| compound | symmetry | system | method | volume [Å³ per atom] | measured |
|---|---|---|---|---|---|
| PbSrZr$_{2}$O$_{6}$ | P4/mmm, no. 123 | - | r²SCAN | 14.4 | - |
| InAl$_{5}$As$_{6}$ | P3m1, no. 156 | - | PET-OMAD-S+D3(BJ) (machine-learned potential) | 23.0 | - |
| KAu$_{5}$ | P6/mmm, no. 191 | - | MACE-MPA-0 (machine-learned potential) | 22.3 | volume = 20.75 Å³/atom (diffraction) |
| ScGeSbTe$_{4}$ | I$\bar{4}$m2, no. 119 | - | PET-OMAD-S (machine-learned potential) | 29.4 | - |
| MoW2NbC4 | Pmm2 | at 5 GPa | r²SCAN | 10.6 | - |
| Sn$_{5}$C$_{3}$ | P$\bar{4}$3m, no. 215 | - | GGA-PBEsol | 19.9 | - |
| HgP$_{4}$ | P2$_{1}$/c, no. 14 | - | DFT-LDA | 20.3 | - |
| ordered Hf$_{0.5}$Zr$_{0.5}$O$_{2}$ | Pc, no. 7 | - | PET-OMAD-S (machine-learned potential) | 11.1 | - |
| Rh$_{3}$PtNi$_{2}$Al$_{6}$ | P4mm, no. 99 | - | r²SCAN | 12.9 | - |
| Ge$_{3}$S$_{2}$Se | P$\bar{3}$m1, no. 164 | - | GGA-PBEsol | 19.8 | - |
| TiO$_{2}$ | P3$_{2}$21, no. 154 | - | PBE+D2 | 19.8 | TiO2 (P42/mnm): volume = 10.41 Å³/atom (diffraction) |
| ZnTe | F-43m | - | SevenNet-l3i5 (machine-learned potential) | 29.6 | volume = 28.08 Å³/atom (diffraction) |
| GaAlNP | P3m1, no. 156 | +0.8% equibiaxial strain in (0001) | PBE+D3(BJ) | 15.4 | - |
| Ti3MoCN | Imm2 | +3% uniaxial strain along [010] | CHGNet 0.3.0 (machine-learned potential) | 12.8 | - |
| CaGa$_{2}$ | R$\bar{3}$m, no. 166 | - | DFT-LDA | 23.0 | - |
| La$_{2}$YLuO$_{6}$ | P3m1, no. 156 | P3m1 ordered phase, 20% dissimilar pairs | GGA-PBE | 14.9 | - |